Simulation summary

MgV2O6 (C2/m) by CHGNet 0.3.0 (machine-learned potential) -> mean atomic volume 13.9 A^3/atom [experiment: volume = 11.28 Å³/atom (diffraction)]
CrCu2ScN (P4/mmm) by rev-vdW-DF2 -> mean atomic volume 12.6 A^3/atom
RhAs (Pnma) by DFT (LDA) -> mean atomic volume 15.1 A^3/atom [experiment: volume = 15.09 Å³/atom (diffraction)]
In5P2AsNSb (Cm) by DFT (PBEsol) -> mean atomic volume 25.0 A^3/atom
CuF₃ (copper trifluoride) (R3̄c), +2.4% (101̄0) biaxial strain by PET-OMAD-S+D3(BJ) (machine-learned potential) -> mean atomic volume 11.9 A^3/atom
RuB (ruthenium monoboride) (P6̄m2), +1% (101̄0) biaxial strain by DFT (PBEsol) -> mean atomic volume 10.1 A^3/atom
HgNa₄Sb₂ (R3̄m) by DFT (PBEsol) -> mean atomic volume 33.3 A^3/atom
cristobalite-type aluminium orthophosphate (I4̄) by DFT (r2SCAN) -> mean atomic volume 15.4 A^3/atom [experiment: AlPO4 (P3121): volume = 12.86 Å³/atom (diffraction)]